Computed values

r2SCAN+rVV10 run on rock-salt NbN finished: atomic volume = 10.7 Å³/atom [expt.: volume 10.52 Å³/atom (diffraction)]
DFT (r2SCAN) run on Li4ZnPF3 in Cmcm finished: atomic volume = 10.9 Å³/atom
r2SCAN+rVV10 run on RbNaTiSe3 in C2/c, no. 15 finished: atomic volume = 28.2 Å³/atom
DFT (r2SCAN) run on PtB in R-3m, no. 166 finished: atomic volume = 11.6 Å³/atom [expt.: PtB (P63/mmc): volume 9.91 Å³/atom (diffraction)]
DFT (r2SCAN) run on LuScAl2O6 in P-3m1 finished: atomic volume = 10.8 Å³/atom
r2SCAN+rVV10 run on Mg3SnO in Pm-3m, no. 221 finished: atomic volume = 16.3 Å³/atom
r2SCAN+rVV10 run on BaPbBr2F2 in P4mm, no. 99 finished: atomic volume = 23.3 Å³/atom
HSE06+D3 run on NaCdP in Pnma, no. 62 finished: atomic volume = 19.6 Å³/atom